First-principles data

G0W0 from r2SCAN run on DyAgTe2 in P-42_1m, start: r²SCAN (remark: 4f levels left out) finished: lowest direct r2SCAN+G0W0 bandgap = 1.71 eV, lowest direct bandgap relative to the fundamental bandgap (one-shot GW from r2SCAN) = 0.04 eV
r2SCAN+rVV10 run on ZnIn2TeS3 in P2/m, (001) surface plane finished: specific surface energy = 0.14 J/m²
r2SCAN meta-GGA run on Zr7Pd16Ga8Pb in Fm-3m finished: volume = 16.7 Å^3/atom
r2SCAN meta-GGA run on Sc3Zr2Sb3 in P6_3/mcm, (10-10) surface plane finished: vacuum work function = 4.02 eV
r2SCAN meta-GGA run on ReGe2 in C2/m finished: shear modulus μ = 104 GPa, modulus of elasticity in tension = 259 GPa
r2SCAN meta-GGA run on La6CoIn2 in C2/m finished: net spin moment = 0.00 μ_B/atom
r2SCAN meta-GGA run on SmNi3Zn9 in C2/m finished: bulk modulus B0 = 115 GPa
r2SCAN+rVV10 run on ordered Mg0.2Hg0.8Te in I-4 finished: formation energy per atom = -0.32 eV atom⁻¹
r2SCAN+rVV10 run on GeCl2F2 in C2/c finished: net spin moment = 0.00 μ_B/atom
DD-r2SCANH with spin-orbit coupling run on RbLi2PS4 in I-42m finished: theoretical band gap = 4.52 eV
RPA, on RPBE's structures run on TiTc2 in I4/mmm, (110) surface plane, sites: 1 finished: RPA adsorption energy of OH = -1.29 eV, RPA adsorption energy of CH = 0.06 eV, E_ads(OH) − E_ads(CH) (RPA) = -1.34 eV
r2SCAN meta-GGA run on MgZn2N2 in P-3m1 finished: volume = 10.9 Å^3/atom
r2SCAN meta-GGA run on platinum monosulfide in P4_2/m, neutral platinum vacancy finished: change in total cell magnetization due to one vacancy = 0.00 Bohr magnetons
r2SCAN meta-GGA run on GdCrO3 in Pnma finished: theoretical smallest direct band-gap energy Eg,dir = 2.54 eV; vs observed: optical gap 3.21 eV (from a Tauc plot for a direct gap, at an unstated temperature, by diffuse reflectance, on a powder)
r2SCAN meta-GGA run on CaAcIn in P63/mmc, (0001) surface finished: vacuum work function = 2.68 eV
r2SCAN meta-GGA run on LiCaAlN2 in P2_1/c finished: theoretical density = 2.98 g/cm^3, formation energy with respect to competing phases = -23 meV/atom, cohesive energy per atom = 4.59 eV atom⁻¹
GGA-PBEsol run on MgCu4In in F-43m, (100) surface finished: specific surface energy = 1.39 J/m²
HSE06 hybrid DFT run on silver tetracyanoborate in P-43m finished: theoretical smallest direct band-gap energy Eg,dir = 6.21 eV, theoretical band gap including spin-orbit coupling = 5.96 eV, theoretical density = 1.91 g/cm^3, formation energy with respect to competing phases = 583 meV/atom; vs observed: density 1.964 g/cm³ (cubic, X-ray density)
GGA-PBEsol run on SrIrIn2 in Cmcm finished: theoretical band gap = 0.00 eV
r2SCAN meta-GGA run on Ti2IrB2 in Pnnm finished: volume = 11.1 Å^3/atom
r2SCAN+rVV10 run on Ag3SnTe3 in P2_1/c, (101) surface plane (remark: perhaps lowered by a distortion) finished: specific surface energy = 0.28 J/m²
r2SCAN meta-GGA run on Hf2Ge in I4/mcm finished: theoretical density = 12.43 g/cm^3, formation energy with respect to competing phases = -54 meV/atom, cohesive energy per atom = 6.31 eV atom⁻¹, total density of states (TDOS) at EF = 0.37 per eV per atom
r2SCAN+rVV10 run on Rb2SnTe5 in I4/mcm finished: bulk modulus B0 = 20 GPa
derived from a search for surface states (r2SCAN+rVV10) run on CdAlSbSe in R3m finished: surface-to-bulk band gap ratio (semilocal DFT) = 100 %